Simulation summary

Within DFT-PBEsol, scandium aluminate perovskite in Pnma (+3% axial strain along [001] at fixed cross-section) (remark: doubtful: the differences between the cells may be largely numerical noise or rounding) is found to have a conduction-band effective mass of 2.67 mₑ.

GaBiO4 (gallium bismuth oxide) in P3_121 was studied in DFT-PBE, where its conduction-band effective mass equals 0.40 mₑ.

Within DFT-PBE, a free-standing 2D crystal of Cu2S2Se2W (remark: doubtful: the differences between the cells may be largely numerical noise or rounding) is found to have a conduction-band effective mass of 1.17 mₑ.

Within r2SCAN+D3(BJ)-ATM, ordered Ge0.5Si2.5N4 in I-4 is found to have a conduction-band effective mass of 0.67 mₑ.

Ruddlesden-Popper Ba3S7Zr2 in I4/mmm was studied in DFT-PBE, where its conduction-band effective mass equals 0.24 mₑ.

Within DFT (LDA), ScGe2SbSe5 in P3m1 is found to have a conduction-band effective mass of 0.60 mₑ.

In experiments on unstrained CdGa2S4 (I-4), the electron mass is 0.19 m_e (single crystal, in the basal plane, 10 K, analysis of measured exciton spectra). Within DFT-PBEsol, CdGa2S4 (cadmium thiogallate) in Fd-3m (uniaxial [001] strain of -2.4%) is found to have a conduction-band effective mass of 0.49 mₑ.

Within DFT-PBE, AlAs2Ga5P4 in Cm is found to have a conduction-band effective mass of 0.13 mₑ.